Simulation summary

crystal, symmetry, case, theory, remark, result, measured
HfTiCN, P4/mmm, biaxially strained by +0.5% in the ordered crystal's own (001) plane, rSCAN, -, electronic density of states near the Fermi level (within about 0.4 eV) 0.279 states/eV per atom, -
niobium molybdenum nitride NbMoN2, P-6m2, -, r2SCAN+rVV10, -, electronic density of states near the Fermi level (within about 0.4 eV) 0.558 states/eV per atom, -
niobium tungsten sulfide NbWS4, P-6m2, -, r2SCAN+rVV10, doubtful, electronic density of states near the Fermi level (within about 0.4 eV) 0.352 states/eV per atom, -
hafnium tantalum silicide HfTa2Si6, C222, -, r2SCAN, -, electronic density of states near the Fermi level (within about 0.4 eV) 0.216 states/eV per atom, -
Ta5NbC3N3, Imm2, -, TPSS, -, electronic density of states near the Fermi level (within about 0.4 eV) 0.322 states/eV per atom, -
tetragonal nickel(II) chromite, -, -, PBEsol, -, electronic density of states near the Fermi level (within about 0.4 eV) 0.510 states/eV per atom; spin polarisation near the Fermi level 96.94 %; largest local magnetic moment (spin contribution) 2.635 μ_B, "NiCr2O4 (Fddd): ordered moment 1.83 μB (for Ni, 2 K, neutron powder diffraction)"
TaGe2 (tantalum digermanide), P3212, "substitutional aluminum on the germanium site, 1/18 substitution", LDA, -, electronic density of states near the Fermi level (within about 0.4 eV) 0.319 states/eV per atom, -
AuCu3Sn4, P-3m1, -, WC, -, electronic density of states near the Fermi level (within about 0.4 eV) 0.331 states/eV per atom, -
Ga3AsSb2, P3m1, "neutral oxygen interstitial, +3% biaxial strain in the (0001) plane (cubic {111}), 24-atom supercell", rSCAN, doubtful, electronic density of states near the Fermi level (within about 0.4 eV) 0.030 states/eV per atom, -
NbTi2CN2, P3m1, -, PBEsol, -, electronic density of states near the Fermi level (within about 0.4 eV) 0.384 states/eV per atom, -
Ag3In2Sn intermetallic, P4/mmm, -, WC, -, electronic density of states near the Fermi level (within about 0.4 eV) 0.345 states/eV per atom, -
Ti8CN7, Cmmm, -, r2SCAN, -, electronic density of states near the Fermi level (within about 0.4 eV) 0.384 states/eV per atom, -
rutile vanadium(IV) oxide, -, "neutral vanadium monovacancy, 24-site supercell", LAK, -, electronic density of states near the Fermi level (within about 0.4 eV) 0.238 states/eV per atom; spin polarisation near the Fermi level 89.56 %; largest local magnetic moment (spin contribution) 0.790 μ_B, -
calcium nickel hydride CaNiH3, R-3m, "substitutional magnesium on the calcium site, 1/7 substitution", PBEsol, -, electronic density of states near the Fermi level (within about 0.4 eV) 0.161 states/eV per atom, -
TaMoS2Te2, P-6m2, "Sc substituting for Mo, 1 in 4", PBEsol, doubtful, electronic density of states near the Fermi level (within about 0.4 eV) 0.685 states/eV per atom, -
corundum-type Ti2O3, R-3c, -, GFN1-xTB (tight binding), -, electronic density of states near the Fermi level (within about 0.4 eV) 1.416 states/eV per atom, -
BaFe2PbO6, P4/mmm, -, PBE, -, electronic density of states near the Fermi level (within about 0.4 eV) 0.287 states/eV per atom; spin polarisation near the Fermi level -8.17 %; largest local magnetic moment (spin contribution) 2.874 μ_B, -
ZrTiN2, R-3m, "neutral Ti vacancy, 32-atom cell", r2SCAN, -, electronic density of states near the Fermi level (within about 0.4 eV) 0.326 states/eV per atom, -
WVS4, -, sheet, PBE, -, electronic density of states near the Fermi level (within about 0.4 eV) 0.459 states/eV per atom, -
AlB2-type vanadium diboride, -, -, PBE+rVV10L, -, electronic density of states near the Fermi level (within about 0.4 eV) 0.411 states/eV per atom, -
titanium tantalum niobium oxide Ti2TaNbO8, C222, -, PBEsol, doubtful, electronic density of states near the Fermi level (within about 0.4 eV) 0.522 states/eV per atom; spin polarisation near the Fermi level 59.78 %, -
NiCu2Al intermetallic, P2/m, "substitutional gold on the copper site (next to 2 Al, 6 Cu and 4 Ni), ε_biaxial = +3.6%, strain plane (010) in the ordered-cell basis, Au doping level 12.5%", PBEsol, -, electronic density of states near the Fermi level (within about 0.4 eV) 0.451 states/eV per atom, -
MoGeSi, I4mm, -, SCAN, -, electronic density of states near the Fermi level (within about 0.4 eV) 0.147 states/eV per atom, -
Sc3BIn, R-3m, "substitutional nitrogen on the boron site, 1/7 substitution", LDA, doubtful, electronic density of states near the Fermi level (within about 0.4 eV) 0.730 states/eV per atom, -